Simulation summary

Within MACE-MPA-0 (machine-learned potential), ZrCo6Si6 (space group No. 191) is found to have a volume per atom of 12 A^3/atom.
Within r2SCAN, W2MoSi6 (space group No. 21) (+1% biaxial strain parallel to (100)) is found to have a calculated band gap Eg of 0.0 eV.
Within SevenNet-l3i5+D3(BJ) (machine-learned potential), Pb2HfTiO6 (space group No. 99) is found to have a lowest Γ-point phonon frequency excluding acoustic modes (imaginary reported as negative) of 38.99 cm^-1.
SRO (SrRuO3) (space group No. 12) was studied in PBE, where its volume per atom equals 13 A^3/atom. In the lab, SrRuO3 (Pnma) shows a volume of 12.08 Å³/atom (diffraction).
Within rev-vdW-DF2, WO2 (space group P63/mmc) (remark: without LO-TO splitting) is found to have a highest-frequency Γ mode without LO–TO splitting of 709 cm^-1.
sulphur (S) (space group No. 154) (uniaxially strained by -1.5% along [1-100]) was studied in PET-MAD-S 1.6+D3(BJ) (machine-learned potential) (remark: without LO-TO splitting), where its highest-frequency Γ mode without LO–TO splitting equals 457 cm^-1. Measurements on unstrained S (orthorhombic (rhombic), Fddd) find a highest zone-centre phonon of 477 cm⁻¹ (100 K, Raman-active Ag internal mode, Raman scattering).
SnWS4 (space group P2/m) (at 3 GPa) was studied in rev-vdW-DF2, where its lattice parameter a equals 5.315 Å, its lattice constant b equals 3.409 Å, its c equals 6.523 Å, its ρ_calc equals 6.061 g/cm³, its mean nearest-neighbor separation equals 2.435 Å and its shortest bond length from S to its first coordination sphere equals 2.371 Å.
Within PBEsol, SnSiO4 (space group Cmmm) (+2.25% shear strain between [001] and [010]) is found to have an effective mass of electrons of 0.27 m_0.
Within LDA, ordered Ga0.5Al0.5As (space group No. 156) is found to have a C33 of 159.1 GPa, a C44 of 34.88 GPa, a Poisson's ratio from the Hill-averaged bulk and shear moduli of 0.256, a calculated Vickers hardness (empirical relation) of 6.514 GPa, an isotropic aggregate VP of 5.348 km/s and a shear sound speed (polycrystalline) of 3.064 km/s.
NaCrSe2 (space group R-3m) (+3% biaxial strain in the (0001) plane) was studied in PBE+U, where its largest on-site spin moment equals 3.396 μ_B. When unstrained NaCrSe2 (R-3m) is measured, the ordered moment is 2.36 μB (for Cr, powder neutron diffraction).
Within revPBE, WCrSiN (space group No. 25) is found to have a density of states within about 0.2 eV of the Fermi energy of 0.511 states/eV per atom, a Fermi-surface average of vF of 2.715 10⁵ m/s, a DOS spin polarization near EF of 13.05 % and a largest on-site spin moment of 1.212 μ_B.
TiPtSi2 (space group No. 47) was studied in PBEsol, where its maximum first-shell bond length around silicon equals 2.831 Å.
Within PBE, ordered W0.5Mo0.5N (space group No. 164) (-0.5% biaxial strain parallel to (0001)) is found to have an ε⊥ (normal to the (0001) plane) of 0.315 %.
ordered Sc0.5In0.5N (space group No. 166) (+1.5% biaxial strain in (0001), no Poisson relaxation) was studied in PET-OMat-S+D3(BJ) (machine-learned potential), where its lowest Γ-point phonon frequency excluding acoustic modes (imaginary reported as negative) equals 135.2 cm^-1.
Within r2SCAN, MnRuCo2Pb2 (space group No. 164) is found to have a magnetic moment per atom of 1.0 μB per atom.
BaBi2Pb (space group No. 123) was studied in PET-OMat-S (machine-learned potential), where its volume per atom equals 35 A^3/atom.